zinc blende AlN (-1% uniaxial strain along [110]) was studied in CHGNet 0.3.0 (machine-learned potential), where its V/N equals 10.6 A^3/atom. When unstrained AlN (P63mc) is measured, the volume is 10.43 Å³/atom (diffraction).
Within PBEsol, CaMgAl [Imma] is found to have a V/N of 23.8 A^3/atom.
Sn₅C₂Ge₃ [Cm] was studied in PET-OMat-S (machine-learned potential), where its V/N equals 23.7 A^3/atom.
Mg₂AgInS₄ [Cm] was studied in r²SCAN, where its V/N equals 23.5 A^3/atom.
Within r2SCAN+SOC, Ba₄P₂O [Cmce] (-0.5% biaxial strain in the (001) plane) is found to have a V/N of 31.7 A^3/atom.
Within PBEsol, Na₂POF₅ [Imm2] (remark: doubtful) is found to have a V/N of 14.8 A^3/atom.
Within r²SCAN, Ni₂CuSn [I4/mmm] is found to have a V/N of 12.9 A^3/atom. Measurements on Ni2CuSn (Fm-3m) find a volume of 13.05 Å³/atom (diffraction).
Within PBEsol, Ag₂CdSnS₂Se₂ [Fmm2] is found to have a V/N of 25.4 A^3/atom.